First-principles data

| Formula | Space group | Case | Functional | Remark | Result | experiment |
|---|---|---|---|---|---|---|
| PtPbCSn | P3m1 | - | DFT-LDA | - | N(E) within ~0.2 eV of E$_{F}$ 0.498 states/eV per atom | - |
| YB$_{6}$ | Pm$\bar{3}$m | - | r2SCAN+rVV10 | - | N(E) within ~0.2 eV of E$_{F}$ 0.117 states/eV per atom; G$_{VRH}$ 86.97 GPa; Hill Young's modulus E$_{H}$ 224.9 GPa; elastic modulus C$_{11}$ 483.5 GPa; elastic modulus C$_{12}$ 30.03 GPa; elastic modulus C$_{44}$ 39.80 GPa | Young's modulus = 383 GPa |
| Ni | Fm-3m | - | PW91 | - | N(E) within ~0.2 eV of E$_{F}$ 1.608 states/eV per atom; Fermi velocity averaged over the Fermi surface 2.917 10⁵ m/s; spin polarization near the Fermi level -79.05 %; largest local spin magnetic moment μ$_{spin}$ 0.651 μ_B | ordered moment = 0.6 μB (fcc, for Ni, 0 K, neutron diffraction) |
| W2SiGe | Pmmm | - | r²SCAN | - | N(E) within ~0.2 eV of E$_{F}$ 0.628 states/eV per atom; Fermi velocity averaged over the Fermi surface 6.696 10⁵ m/s | - |
| HfNbO4 | P-4m2, tetragonal | - | BLYP | - | N(E) within ~0.2 eV of E$_{F}$ 0.660 states/eV per atom | - |
| TiNbAlC | P$\bar{6}$m2 | +1% uniaxial strain parallel to [0001] | r²SCAN | - | N(E) within ~0.2 eV of E$_{F}$ 0.328 states/eV per atom | - |
| Ta$_{3}$NbC$_{4}$ | Pmm2 | +0.5% uniaxial strain parallel to [001] | DFT-LDA | - | N(E) within ~0.2 eV of E$_{F}$ 0.791 states/eV per atom; total energy per atom referenced to zero strain 0.410 meV atom⁻¹; axial stress under uniaxial loading (tensile positive) 2.327 GPa | - |
| TiNbO$_{4}$ | I$\bar{4}$m2 | - | GGA-PBEsol | - | N(E) within ~0.2 eV of E$_{F}$ 0.575 states/eV per atom; spin polarization near the Fermi level 58.06 %; largest local spin magnetic moment μ$_{spin}$ 0.406 μ_B | - |
| δ-WC | - | (0001) in-plane biaxial strain of -3% | GGA-PBE | - | N(E) within ~0.2 eV of E$_{F}$ 0.127 states/eV per atom; total energy per atom referenced to zero strain 55.92 meV atom⁻¹; direction-averaged in-plane stress σ$_{ip}$ (positive for tension) -29.83 GPa | - |
| TiMoS4 | P-6m2 | - | GGA-PBEsol | doubtful | N(E) within ~0.2 eV of E$_{F}$ 0.192 states/eV per atom | - |
| CdSrCrBiSe$_{6}$ | F$\bar{4}$3m | - | WC | - | N(E) within ~0.2 eV of E$_{F}$ 0.892 states/eV per atom; spin polarization near the Fermi level 27.17 %; largest local spin magnetic moment μ$_{spin}$ 2.515 μ_B | - |
| Ga$_{3}$N$_{2}$As | P3m1 | - | r2SCAN+D3(BJ) | - | N(E) within ~0.2 eV of E$_{F}$ 0.081 states/eV per atom | - |
| TiMoTe$_{4}$ | - | sheet, at the lattice parameters of WMoTe$_{4}$ | GGA-PBE | - | N(E) within ~0.2 eV of E$_{F}$ 0.881 states/eV per atom | - |
| TaMoIrCo$_{5}$ | Amm2 | (001) in-plane biaxial strain of +2% | GGA-PBE | - | N(E) within ~0.2 eV of E$_{F}$ 0.808 states/eV per atom; spin polarization near the Fermi level 3.09 %; largest local spin magnetic moment μ$_{spin}$ 0.778 μ_B; total energy per atom referenced to zero strain 13.79 meV atom⁻¹; direction-averaged in-plane stress σ$_{ip}$ (positive for tension) 8.949 GPa | - |
| TaNbWC$_{3}$ | Imm2 | - | GGA-PBE | - | N(E) within ~0.2 eV of E$_{F}$ 0.397 states/eV per atom; isotropically averaged Drude plasma energy 6.842 eV; direction-averaged ρλ 7.754 10⁻¹⁶ Ω m² | - |
| Ni$_{4}$HfZrSi$_{4}$ | Cmmm | +0.5% uniaxial strain parallel to [010] | rSCAN | - | N(E) within ~0.2 eV of E$_{F}$ 0.508 states/eV per atom | - |
| CdB$_{2}$CGe | Ima2 | at 9 gigapascals | vdW-DF-cx | - | N(E) within ~0.2 eV of E$_{F}$ 0.201 states/eV per atom | - |
| TaSnS3Se | P3m1 | - | GGA-PBE | - | N(E) within ~0.2 eV of E$_{F}$ 0.348 states/eV per atom | - |
| antiperovskite Co$_{4}$N | - | - | DFT-LDA | - | N(E) within ~0.2 eV of E$_{F}$ 1.421 states/eV per atom; spin polarization near the Fermi level -76.78 %; largest local spin magnetic moment μ$_{spin}$ 1.868 μ_B | Co4N (Pm-3m): ordered moment = 1.48 μB (film, for Co, 300 K, XMCD) |
| Ti$_{4}$CN$_{3}$ | R$\bar{3}$m | (0001) in-plane biaxial strain of +1.5% | GGA-PBEsol | - | N(E) within ~0.2 eV of E$_{F}$ 0.371 states/eV per atom; total energy per atom referenced to zero strain 7.604 meV atom⁻¹; direction-averaged in-plane stress σ$_{ip}$ (positive for tension) 8.481 GPa | - |
| SrCaNbTiO$_{6}$ | F$\bar{4}$3m | - | GGA-PBE | - | N(E) within ~0.2 eV of E$_{F}$ 0.210 states/eV per atom | - |
| Si$_{4}$CGe$_{3}$ | Amm2 | +0.5% uniaxial strain parallel to [010] | revPBE | - | N(E) within ~0.2 eV of E$_{F}$ 0.114 states/eV per atom | - |
| AlB$_{3}$N$_{3}$P | P3m1 | - | GGA-PBE | - | N(E) within ~0.2 eV of E$_{F}$ 0.094 states/eV per atom | - |
| Mn$_{4}$N | Pm$\bar{3}$m | - | GGA-PBE | doubtful | N(E) within ~0.2 eV of E$_{F}$ 0.929 states/eV per atom; spin polarization near the Fermi level 56.52 %; largest local spin magnetic moment μ$_{spin}$ 3.666 μ_B | ordered moment = 0.9 μB (perovskite type, for Mn, Mn(f) site, antiparallel to Mn(e)) |